Computed values

## calcium niobium oxide (Ca2Nb2O7) [#12]
PET-OMAD-S (machine-learned potential) results
bulk modulus: 91 GPa

## potassium scandium cadmium fluoride (KScCdF6) [#149]
PET-MAD-S 1.6 (machine-learned potential) results
bulk modulus: 36 GPa

## At3Y [#63]
HSE06+D3(BJ) results
bulk modulus: 25 GPa

## intermetallic Cr10MnCu [#12]
SevenNet-l3i5 (machine-learned potential) results
bulk modulus: 207 GPa

## indium cadmium fluoride (In2CdF4) [#139]
r²SCAN+rVV10 results
bulk modulus: 45 GPa

## intermetallic RhIn2 [#123]
DFT-PBEsol results
bulk modulus: 110 GPa

## BaMoO4 [I41/amd]
DFT-PBEsol results
bulk modulus: 57 GPa
experiment: BaMoO4 (scheelite, I41/a): bulk modulus = 56 GPa (high-pressure synchrotron powder X-ray diffraction)

## Mg2Y [I4/mmm]
MACE-MPA-0 (machine-learned potential) results
bulk modulus: 35 GPa

## GaInAl2O6 [P-3m1]
SevenNet-l3i5 (machine-learned potential) results
bulk modulus: 191 GPa

## CLaRh2Si2 [#139]
DFT-PBEsol results
bulk modulus: 173 GPa

## MgScZr2 [P4mm]
MACE-MPA-0 (machine-learned potential) results
bulk modulus: 59 GPa

## GeHgRb2Se4 [#121]
DFT-PBEsol results
bulk modulus: 22 GPa

## ordered In0.4Ga0.4Al0.2Sb [#44]
DFT-PBEsol results
bulk modulus: 48 GPa

## intermetallic Mg2AuCu [#123]
DFT-PBEsol results
bulk modulus: 86 GPa

## intermetallic IrPt2Ag [#47]
DFT-HSE06 results
bulk modulus: 229 GPa

## zinc lanthanum oxide (ZnLa3O) [#221]
HSE12s results
bulk modulus: 64 GPa